NaAuHfO3 (C2/m, No. 12), nonmagnetic calculation / DFT (r2SCAN) / volume: 14.1 Å^3/atom
Bi2RuO6 (P-1) / DFT (r2SCAN) / volume: 13.1 Å^3/atom
Ti2IrO6 (P2_1/c, No. 14) / SCAN / volume: 10.5 Å^3/atom
Y2MgO4 (Pnma) / DFT (r2SCAN) / volume: 12.0 Å^3/atom
Na4MoO4 (Cmcm, No. 63) / DFT (r2SCAN) / volume: 14.2 Å^3/atom
Ni2PdF6 (P4_2/mnm, No. 136) / hybrid DFT (HSE06) / volume: 12.2 Å^3/atom
Co8(AsPO7)(P2O7)3 (P1, No. 1) / r2SCAN+U / volume: 11.0 Å^3/atom
Be2AlPN4 (Pc, No. 7) / r2SCAN+rVV10 / volume: 8.4 Å^3/atom
MgFeHfVO6 (R3, No. 146) / r2SCAN+U / volume: 10.8 Å^3/atom
CdGaBiSe (P6_3mc, No. 186) / r2SCAN+D4 / volume: 30.0 Å^3/atom
Zr3GeO8 (P-43m) / hybrid DFT (HSE06) / volume: 10.7 Å^3/atom [measured: Zr3GeO8 (I-42m): volume 10.91 Å³/atom (diffraction)]
calcium borohydride (Ca(BH4)2) (P4_2/m, No. 84) / DFT (r2SCAN) / volume: 8.9 Å^3/atom
Mn7Fe16O32 (P-1, No. 2) / r2SCAN+U / volume: 11.1 Å^3/atom
YScMnNiIr (P2_1/c, No. 14) / DFT (r2SCAN) / volume: 18.2 Å^3/atom
NiP2Se7 (P2_12_12_1, No. 19) / r2SCAN+rVV10 / volume: 24.3 Å^3/atom
Cu2SnPS4F (P2_1, No. 4), nonmagnetic calculation / r2SCAN+rVV10 / volume: 18.6 Å^3/atom
Rh5BeAl4 (P4/mmm, No. 123) / DFT (r2SCAN) / volume: 12.7 Å^3/atom
TcClF3 (I4mm, No. 107) / r2SCAN+rVV10 / volume: 17.6 Å^3/atom
Y2Mg4C3Se (P2/c) / DFT (r2SCAN) / volume: 18.6 Å^3/atom
InSn3Sb (Cm, No. 8) / r2SCAN+rVV10 / volume: 27.1 Å^3/atom
LaBiZnO4 (P21), no spin / r2SCAN+rVV10 / volume: 15.9 Å^3/atom
Cs2CaSe2 (Ibam, No. 72) / HSEsol / volume: 40.7 Å^3/atom
BiRhRuO6 (Pmn21) / r2SCAN+rVV10 / volume: 11.8 Å^3/atom
TiW2Ni (P4/nmm, No. 129) / DFT (r2SCAN) / volume: 14.6 Å^3/atom